Simulation summary

According to DFT-r2SCAN, monoclinic C1 N8 Zr7 (C2/m, monoclinic) has an atomic volume of 13.6 Å3/atom.
At the DFT-r2SCAN level, orthorhombic Ge1 Rh2 Y3 (Pnma, orthorhombic) shows a ρ of 6.86 g/cm3, an E<sub>coh</sub> per atom of 5.38 eV atom⁻¹ and a density of states at the Fermi energy of 0.588 per eV per atom.
According to DFT-r2SCAN, monoclinic Cu3 O4 Zn1 (Cm, monoclinic) has an atomic volume of 11.0 Å3/atom.
At the r2SCAN+U level, Ni3Fe8TeO18 (Pc) shows a ΔH<sub>f</sub> of -1.53 eV atom⁻¹.
At the PBEsol+DMFT at 600 K with a fixed double counting, paramagnetic level, cubic Fe4 Sb4 Ti3 V1 (P-43m, cubic) (double counting: fixed, bands: pbesol, kelvin: 600) shows an energy gap from paramagnetic DMFT of 0.0 eV, a m*/m<sub>band</sub> (DMFT) of 1.85, a DMFT Sommerfeld coefficient per mole of formula units of 105.0 mJ/(mol K²), a largest PM-state long-lived site magnetic moment along one axis calculated with DMFT of 0.81 μ_B and a maximum root-mean-square z component of the instantaneous local moment in DMFT of 1.91 μ_B.
According to DFT-HSE06, rhombohedral Ag1 F4 In1 (R-3m, rhombohedral) has a calculated bandgap energy of 2.82 eV.
According to DFT-r2SCAN, monoclinic Ca3 O5 Ti1 (C2/m, monoclinic) has an atomic volume of 14.1 Å3/atom.
According to r2SCAN+rVV10, monoclinic Cu1 F8 W1 (P2<sub>1</sub>, monoclinic) has a ρ of 4.98 g/cm3, a formation energy with respect to competing phases of 15 meV/atom and an E<sub>coh</sub> per atom of 4.54 eV atom⁻¹.
At the DFT-r2SCAN level, monoclinic Ba1 F10 Zr2 (C2/c, monoclinic) shows an atomic volume of 15.4 Å3/atom. In the lab, it shows a volume of 14.96 Å³/atom (diffraction).
At the DFT-r2SCAN level, the (001) tetragonal Cu4 Fe1 S4 surface (I-42m, tetragonal) shows a surface energy per unit area of 0.39 J/m².
At the DFT-r2SCAN level, the (001) tetragonal Cu1 N1 Sr1 surface (P4<sub>2</sub>/mmc, tetragonal) shows a surface energy per unit area of 1.15 J/m².
According to r2SCAN+rVV10, trigonal Al2 N4 Sn3 (P3m1, trigonal) (remark: the magnetic order is undecided) has a maximum magnetic moment on an individual atom of 0.06 μ_B, a spontaneous magnetization of 0.00 T and an abs((N_↑ − N_↓)/(N_↑ + N_↓)) at E<sub>F</sub> of 7 %.
At the DFT-r2SCAN level, monoclinic Cu2 N3 Rh1 Sr1 (Pm, monoclinic) (remark: the magnetic order is undecided) shows a total magnetic moment per atom of 0.01 Bohr magnetons per atom.
At the DFT-r2SCAN level, CuF (P3121) shows a total magnetic moment per atom of 0.00 Bohr magnetons per atom.
According to DFT-r2SCAN, B2 TiCo (Pm-3m, cubic) (spin-unpolarized) has a calculated bandgap energy of 0.00 eV. As measured, TiCo (Pm-3m) has a band gap of 0 eV (a metal, no gap).
According to DFT-r2SCAN, orthorhombic Mg1 Np1 O6 Ru1 (Pmmm, orthorhombic) has a ΔH<sub>f</sub> of -2.15 eV atom⁻¹.